When C15 Co2Zr is calculated with MACE-MPA-0 (a learned potential that was trained on PBE), at its own relaxed structure and not DFT's, the formation energy per atom is -0.31 eV per atom. When it is measured, the formation enthalpy is -107 kJ/mol, or -0.371 eV/atom (298 K, direct synthesis calorimetry).
We ran RPBE on rock salt EuSe [Fm-3m, cubic] and found that its computed band gap Eg is 0.00 eV. In experiments on it, the band gap is 1.8 eV (NaCl structure, 4f7 to 4f6(5d6s)1 gap).
We ran BEEF-vdW on orthorhombic IrV and found that its mean atomic volume is 13.9 Å³/atom. When it is measured, the volume is 13.67 Å³/atom (diffraction).
We ran BLYP on filled skutterudite Fe4LaSb12 and found that its elastic stiffness constant C33 is 150 GPa, its elastic stiffness constant C44 is 40.9 GPa and its elastic stiffness constant C66 is 40.9 GPa.
We ran AM05 on ZnTe [F-43m, cubic] and found that its bulk modulus K is 47 GPa. Experiment gives it a bulk modulus of 50.6 GPa (zinc blende (ZnTe-I), powder, high-pressure XRD).
When trirutile CoSb2O6 is calculated with B3LYP, the computed band gap Eg is 1.95 eV. Measurements on it find an optical gap of 1.82 eV (powder, UV-visible spectroscopy).
We ran LDA on 1T-VSe2 [P-3m1] and found that its mean atomic volume is 18.1 Å³/atom.
When anatase TiO2 [I41/amd, tetragonal] is calculated with PBE0, the unit-cell parameter a is 3.760 Å and the length of lattice vector c is 9.582 Å. As measured, it has a = 3.782, c = 9.502 Å (anatase).
We ran r²SCAN+D3 on DyAs [Fm-3m] and found that its formation energy per atom is -1.84 eV per atom. Experimentally, it has a formation enthalpy of -1.69 eV/atom (NaCl structure).
We ran HSEsol on CdSmCsSe3 [Cmcm, orthorhombic] and found that its unit-cell parameter a is 4.286 Å, its b is 15.882 Å and its length of lattice vector c is 11.158 Å. When it is measured, a = 4.3, b = 15.779, c = 11.201 Å (153 K, diffraction, on the paper's own axes).
When rock-salt KBr [Fm-3m] is calculated with vdW-DF-cx, the longitudinal sound velocity is 3.03 km s⁻¹, the shear-wave speed is 1.71 km s⁻¹ and the Debye temperature (ΘD) is 164 K. Experimentally, it has a longitudinal speed of sound of 3.051 km/s (rock salt, single crystal, 300 K, Hill average of single-crystal constants, ultrasonic pulse), a transverse speed of sound of 1.685 km/s (NaCl structure, polycrystal, derived from elastic constants and density, VRH average) and a Debye temperature of 180 K (calorimetric).
We ran vdW-DF2 on cubic BSb and found that its mean atomic volume is 19.6 Å³/atom.
When FeAl [Pm-3m] is calculated with LDA, the unit-cell parameter a is 2.816 Å. Experimentally, it has a = 2.91 Å (diffraction).
We ran r²SCAN on α-MoNa2O4 and found that its ion-clamped dielectric constant is 2.81.
When rock salt NaBr [Fm-3m, cubic] is calculated with rVV10, the bulk modulus K is 24 GPa. Experiment gives NaBr (Fm-3m) a bulk modulus of 19.6 GPa (adiabatic).
We ran revPBE on Ti2Na2As2O [I4/mmm, tetragonal] and found that its mean atomic volume is 18.8 Å³/atom.